Simulation summary

With DFT-PBEsol, we obtain for In2Al2PBi3 (space group Pmm2) (-1.2% biaxial strain parallel to (010)) a maximum distance from Bi to its first-shell neighbors of 2.864 Å and an out-of-plane strain normal to (010) of 0.934 %.
Calculations on EuLu2ZnO5 (space group I4/mcm) with PBE+U yield a mean atomic volume of 12.7 A^3/atom.
With GLLB-SC, we obtain for ordered GaP0.25As0.75 (space group Amm2) ([100] axis strained uniaxially by +2.4%) a calculated band-gap energy of 0.78 eV. In experiments on GaP0.25As0.75 (alloy, F-43m), the band gap is 1.72 eV (film, photoluminescence).
With SevenNet-0 (machine-learned potential), we obtain for cubic CsCdCl3 a mean atomic volume of 30.5 A^3/atom. When CsCdCl3 (Pm-3m) is measured, the volume is 28.12 Å³/atom (diffraction).
Calculations on NbRhCo2 (space group P4/mmm) with DFT-PBEsol yield a ΔEf of -0.31 eV/atom.
With PBE+D3(BJ), we obtain for NbReS2Te2 (space group P-6m2) a density of states N(E) averaged over approximately EF ± 0.2 eV of 1.014 states/eV per atom.
Calculations on Ga4Al2P3As3 (space group Cm) with HSE06@PBE yield a calculated lowest direct bandgap of 1.708 eV.
With MACE-MPA-0 (machine-learned potential), we obtain for Ag6AlAs (space group Pmm2) (remark: without LO-TO splitting) a top zone-centre optical mode of 196 cm-1.
Calculations on WO3 (space group Pm-3m) (-0.5% biaxial strain parallel to (001)) with PET-OMAD-S (machine-learned potential) yield a lowest zone-centre optic mode frequency (negative when imaginary) of -207.8 cm-1.
Calculations on CdZnNb2S7 (space group C2) (-1.5% biaxial strain parallel to (001)) with DFT-PBEsol yield a maximum distance from S to its first-shell neighbors of 2.582 Å and an out-of-plane strain normal to (001) of 1.657 %.
Calculations on α-cristobalite SiO2 ([100] axis strained uniaxially by -1.2%) with DFT-PBEsol yield a mean atomic volume of 14.7 A^3/atom. Experiment gives unstrained SiO2 (P41212) a volume of 14.36 Å³/atom (301 K, diffraction).
Calculations on VN (space group P6_3/mmc) (+1% equibiaxial strain in (0001), other strain components zero) with PET-OMat-S (machine-learned potential) (remark: without LO-TO splitting) yield a top zone-centre optical mode of 658 cm-1.
With DFT (LDA), we obtain for Sc3BSn (space group Pm-3m) (+2% uniaxial strain along [111]) (remark: without LO-TO splitting) a top zone-centre optical mode of 478 cm-1.
Calculations on ordered Cs2Hg0.5Cd0.5Te (space group R-3m) (-1% biaxial strain parallel to (0001)) with DFT-PBE yield an electron band mass of 0.33 m_e.
With DFT-HSE06, we obtain for ordered AlP0.75As0.25 (space group R3m) a calculated lowest direct bandgap of 3.042 eV.
With DFT-PBE, we obtain for Ca2AsH (space group P4/mmm) a mean atomic volume of 22.4 A^3/atom.
Calculations on BaPdO2 (space group P4/mmm) with DFT-PBE yield a bulk modulus B of 96 GPa.
Calculations on MoGeC2 (space group P6_3mc) (at p = 6 GPa) with DFT-PBE yield a density of states at the Fermi level of 0.216 states/eV per atom.
With PET-OMat-S (machine-learned potential), we obtain for La2NiAlO6 (space group P4/mmm) a polycrystalline shear modulus in the Voigt-Reuss-Hill approximation of 105.8 GPa, an aggregate Young's modulus Y (VRH) of 263.9 GPa, an elastic stiffness constant C11 of 318.9 GPa, an elastic stiffness constant C12 of 106.1 GPa, an elastic stiffness constant C13 of 107.1 GPa and an elastic stiffness constant C33 of 289.6 GPa.
Calculations on ordered Cd0.75Hg0.25S0.5Se0.5 (space group Pmm2) (-0.75% biaxial strain parallel to (100)) with DFT-PBEsol yield an a of 4.254 Å, a unit-cell parameter b of 4.191 Å, a c-axis lattice parameter of 11.81 Å, a volumetric mass density of 5.995 g cm⁻³, an average distance from each atom to its closest neighbor of 2.562 Å and a shortest Hg–X distance (X in the first shell) of 2.554 Å.
With DFT-r2SCAN, we obtain for cubic BaZrO3 (space group Pm-3m) a calculated band-gap energy of 3.71 eV. Experimentally, it has a band gap of 5.0 eV (perovskite, powder, optical spectroscopy).
With DFT-PBEsol, we obtain for La2GeSiO7 (space group Cm) (in the unit cell of In2GeSiO7) an electron band mass of 0.61 m_e.
Calculations on a 2D sheet of Bi2S3 (ε_biax = +1.2% in plane) with HSE06@PBE yield a calculated lowest direct bandgap of 1.997 eV.
With PET-MAD-S 1.6 (machine-learned potential), we obtain for In3As2Sb (space group P3m1) a lowest zone-centre optic mode frequency (negative when imaginary) of 37.05 cm-1.